orthorhombic scandium oxide fluoride (Pnma), S$_{O}$ defect, 1 out of 16 by r2SCAN+rVV10 (remark: doubtful: the cell isn't fully relaxed) -> computed widest band gap in the vicinity of the Fermi level 4.436 eV, computed gap between the highest occupied and lowest unoccupied levels 4.436 eV
CdHg3Zn2Te6 (Pm), neutral Zn vacancy (site 1 of 2), 24-atom cell by HSE06 (remark: doubtful: the run may have ended in a false, metastable or unconverged electronic or spin state) -> computed widest band gap in the vicinity of the Fermi level 0.798 eV, computed gap between the highest occupied and lowest unoccupied levels 0.000 eV
NbCl2I2 (Immm), neutral I-on-Cl antisite, 40-atom cell by GW (G₀W₀@r2SCAN) -> computed widest band gap in the vicinity of the Fermi level 1.914 eV, computed gap between the highest occupied and lowest unoccupied levels 1.914 eV
SnSe5 (C2/m), Si substituting for Sn, 1 in 6 by HSE06+D3(BJ) -> computed widest band gap in the vicinity of the Fermi level 0.799 eV, computed gap between the highest occupied and lowest unoccupied levels 0.799 eV
HgZn4S2Te3 (Cm), neutral Hg-on-Zn antisite (site 2 of 4), 30-atom cell by HSE06 -> computed widest band gap in the vicinity of the Fermi level 1.176 eV, computed gap between the highest occupied and lowest unoccupied levels 1.176 eV
triclinic H$_{8}$CdCuO$_{4}$Cl$_{4}$ (P$\bar{1}$), S$_{Cl}$ defect (2-fold site), 1 out of 12 by DD-RSH-CAM (remark: doubtful) -> computed widest band gap in the vicinity of the Fermi level 3.098 eV
MgAl2O4 (Cmcm), Te substituting for Al, 1 in 12 by r2SCAN (remark: doubtful) -> computed widest band gap in the vicinity of the Fermi level 1.652 eV
orthorhombic MgY$_{2}$S$_{4}$ (Cmc2$_{1}$), S$_{i}^{0}$ defect, 42-atom simulation cell by HSEsol -> computed widest band gap in the vicinity of the Fermi level 2.242 eV, computed gap between the highest occupied and lowest unoccupied levels 2.242 eV [measured: undoped MgY2S4 (monoclinic): band gap 2.38 eV]
monoclinic SrHOI (C2/m) by DD-r2SCANH -> computed widest band gap in the vicinity of the Fermi level 6.340 eV, computed gap between the highest occupied and lowest unoccupied levels 6.340 eV
AgAlS2 (P3m1), Cr substituting for Ag, 1 in 9 by DD-r2SCANH -> computed widest band gap in the vicinity of the Fermi level 2.098 eV, computed gap between the highest occupied and lowest unoccupied levels 2.098 eV, total magnetic moment per cell 5 Bohr magnetons, largest on-site spin moment 4.059 Bohr magnetons [measured: undoped AgAlS2 (chalcopyrite, I-42d): band gap 3.13 eV]
trigonal Cs$_{2}$La$_{2}$SSe$_{3}$ (P3m1), I$_{Se}$ defect (site 3 of 3), 1 out of 12 by HSE06 -> computed widest band gap in the vicinity of the Fermi level 2.847 eV, computed gap between the highest occupied and lowest unoccupied levels 0.000 eV
orthorhombic SnGeSi$_{6}$ (Amm2), Ge$_{Si}^{0}$ defect (next to 2 Ge and 2 Si), 64-atom simulation cell by HISS -> computed widest band gap in the vicinity of the Fermi level 0.885 eV, computed gap between the highest occupied and lowest unoccupied levels 0.885 eV
RuPb3O6 (Cmc21), neutral H interstitial, 40-atom cell by r2SCANh -> computed widest band gap in the vicinity of the Fermi level 0.692 eV, computed gap between the highest occupied and lowest unoccupied levels 0.692 eV, total magnetic moment per cell 7 Bohr magnetons, largest on-site spin moment 0.922 Bohr magnetons
monoclinic MgGe$_{2}$O$_{5}$ (C2/c) by r2SCAN -> computed widest band gap in the vicinity of the Fermi level 3.171 eV, computed gap between the highest occupied and lowest unoccupied levels 3.171 eV
CaGeO3 wollastonite (P-1), Cu substituting for Ge (site 2 of 3), 1 in 6 by DD-r2SCANH (remark: doubtful) -> computed widest band gap in the vicinity of the Fermi level 4.065 eV
chalcopyrite magnesium silicon arsenide, Bi$_{Mg}$ defect, 1 out of 16 by r2SCAN-L -> computed widest band gap in the vicinity of the Fermi level 0.757 eV, computed gap between the highest occupied and lowest unoccupied levels 0.000 eV [measured: undoped MgSiAs2 (I-42d): band gap 1.83 eV]
monoclinic CaBi$_{2}$O$_{4}$ (C2/m), Sb$_{Bi}$ defect, 1 out of 8 by r2SCAN -> computed widest band gap in the vicinity of the Fermi level 2.103 eV, computed gap between the highest occupied and lowest unoccupied levels 2.103 eV
Ge2Si7C (Imm2) by HSE06 -> computed widest band gap in the vicinity of the Fermi level 0.491 eV, computed gap between the highest occupied and lowest unoccupied levels 0.491 eV
MgZn5S3Se3 (Cm), neutral S vacancy (next to 4 Zn), 36-atom cell by r2SCAN0 -> computed widest band gap in the vicinity of the Fermi level 3.749 eV, computed gap between the highest occupied and lowest unoccupied levels 3.749 eV
monoclinic Rb$_{2}$Po$_{3}$ (Cc) by HSE06 (remark: doubtful) -> computed widest band gap in the vicinity of the Fermi level 0.627 eV, computed gap between the highest occupied and lowest unoccupied levels 0.627 eV
β-tricalcium dinitride by DD-RSH-CAM -> computed widest band gap in the vicinity of the Fermi level 2.009 eV, computed gap between the highest occupied and lowest unoccupied levels 2.009 eV [measured: Ca3N2 (α, anti-bixbyite, Ia-3): band gap 1.55 eV]
monoclinic InHBr (C2/m) by PBEsol -> computed widest band gap in the vicinity of the Fermi level 1.864 eV, computed gap between the highest occupied and lowest unoccupied levels 1.864 eV
open-framework elemental silicon (Si24) by HSE12 -> computed widest band gap in the vicinity of the Fermi level 1.286 eV, computed gap between the highest occupied and lowest unoccupied levels 1.286 eV [measured: band gap 1.29 eV (powder, optical absorption edge)]
SrCaMo2O8 (I-4m2), neutral Mo vacancy (site 2 of 2), 36-atom cell by PBEsol -> computed widest band gap in the vicinity of the Fermi level 1.849 eV, computed gap between the highest occupied and lowest unoccupied levels 1.849 eV